DFT results

HSE06@PBE predicts that ordered ZnS₀.₆Te₀.₄ (space group C2, no. 5) has a calculated direct gap E_g,dir of 2.536 eV.
GGA-PBEsol predicts that GaBP₂ (space group P3m1, no. 156) (+1.6% biaxial strain in the (0001) plane) has a calculated direct gap E_g,dir of 0.846 eV.
r2SCAN+rVV10 gives ordered W₀.₇₅Mo₀.₂₅O₂ (space group P-6m2, no. 187) a calculated direct gap E_g,dir of 1.373 eV.
GGA-PBEsol predicts that AlNbO₄ (space group I-4m2, no. 119) (on the lattice of ScNbO4) has a calculated direct gap E_g,dir of 1.816 eV.
HSE06@PBE predicts that Zn2SSe (space group P3m1) has a calculated direct gap E_g,dir of 2.483 eV.
GW (G0W0@PBE) gives rock-salt CsI (+3% biaxial strain in the (111) plane) a calculated direct gap E_g,dir of 5.887 eV. Experimentally, unstrained CsI (Pm-3m) has a band gap of 6.4 eV (host lattice of activated phosphor).
HSE06@PBE gives Na2SiO3 (space group Cmc21) (+2% biaxial strain in the (010) plane, other dimensions held) a calculated direct gap E_g,dir of 5.776 eV.
GGA-PBE predicts that GaIn2BN4 (space group Pm) has a calculated direct gap E_g,dir of 0.464 eV.
r²SCAN gives Ga₂AlP₃ (space group C222, no. 21) a calculated direct gap E_g,dir of 2.019 eV.
HSE06@PBE predicts that AlB₅N₆ (space group Amm2, no. 38) has a calculated direct gap E_g,dir of 4.688 eV.
HSE predicts that YSb (space group F-43m, no. 216) has a calculated direct gap E_g,dir of 2.156 eV.
HSE06@PBE gives ordered Na₀.₇₅Li₀.₂₅Br (space group P-43m, no. 215) a calculated direct gap E_g,dir of 5.423 eV.
HSE06@PBE predicts that ordered ZnS₀.₆₂₅Se₀.₃₇₅ (space group P3m1, no. 156) (-1% biaxial strain in the (0001) plane) has a calculated direct gap E_g,dir of 2.496 eV.
GW (G0W0@PBE) gives rock-salt SrS (space group Fm-3m) (at 3 GPa) a calculated direct gap E_g,dir of 4.463 eV. As measured, SrS (NaCl type, Fm-3m) at ambient pressure has a smallest direct gap of 4.83 eV (single crystal, 2 K, direct gap at X point).
r²SCAN predicts that Y₃Si₆N₁₁ (space group P4bm, no. 100) (+3% biaxial strain in the (001) plane, other dimensions held) has a calculated direct gap E_g,dir of 3.514 eV.
HSE06@PBE predicts that ordered MgS₀.₂₅Te₀.₇₅ (space group P-4m2, no. 115) (+0.75% biaxial strain in the (001) plane) has a calculated direct gap E_g,dir of 2.876 eV.
HSE06@PBE gives a sheet of SnZnSe2 (on the lattice of SnZnS2) a calculated direct gap E_g,dir of 2.101 eV.
DFT-LDA gives cubic ZrO₂ (at 4 GPa) a calculated direct gap E_g,dir of 3.786 eV. In experiments on ZrO2 (monoclinic, P21/c) at ambient pressure, the smallest direct gap is 5.3 eV (electron energy loss spectroscopy).
HSE06@PBE predicts that HfZrGe₂O₈ (space group P422, no. 89) (+2.4% biaxial strain in the (001) plane) has a calculated direct gap E_g,dir of 5.428 eV.
r²SCAN gives Cd₂HgS₃ (space group I-4m2, no. 119) (+2% biaxial strain in the (001) plane) a calculated direct gap E_g,dir of 0.786 eV.
AM05 gives Zn₄TeSSe₂ (space group Pm, no. 6) a calculated direct gap E_g,dir of 0.749 eV.
AM05 predicts that matlockite PbFCl (at 6 GPa) has a calculated direct gap E_g,dir of 3.490 eV. As measured, PbFCl (P4/nmm) at ambient pressure has an optical gap of 4.59 eV (single crystal, transmission edge).
GGA-PBE predicts that SnSi4 (space group Cm) (+2.4% biaxial strain in the (001) plane) (remark: doubtful: the gap is so narrow that the bands may be crossed or inverted) has a calculated direct gap E_g,dir of 0.088 eV.
GGA-PBE gives Ba₂SrSi₆N₂O₁₂ (space group P3, no. 143) (at 3 GPa) a calculated direct gap E_g,dir of 5.155 eV.
HSE predicts that K₃P (space group P6₃/mmc, no. 194) has a calculated direct gap E_g,dir of 1.037 eV.
HSEsol gives Hf₂TiGeO₈ (space group Cm, no. 8) (+1% biaxial strain in the (001) plane) a calculated direct gap E_g,dir of 4.632 eV.
r²SCAN predicts that InAl3N2P2 (space group Pm) has a calculated direct gap E_g,dir of 0.331 eV.
B3LYP predicts that MgZrO₃ (space group C2/m, no. 12) has a calculated direct gap E_g,dir of 6.066 eV.
HSE06@PBE predicts that GaAlN2 (space group Pm) (+1.5% biaxial strain in the (100) plane) has a calculated direct gap E_g,dir of 3.193 eV.
HSE06@PBE gives ordered Hf₀.₅Zr₀.₅Cl₄ (space group P2, no. 3) (-0.75% biaxial strain in the (001) plane) a calculated direct gap E_g,dir of 5.212 eV.
r2SCAN0 gives dolomite-type BaB₂TiO₆ (space group R-3, no. 148) (+1% uniaxial strain along [0001]) a calculated direct gap E_g,dir of 5.429 eV.
HSEsol gives GeF₄ (space group I4/mmm, no. 139) a calculated direct gap E_g,dir of 6.187 eV.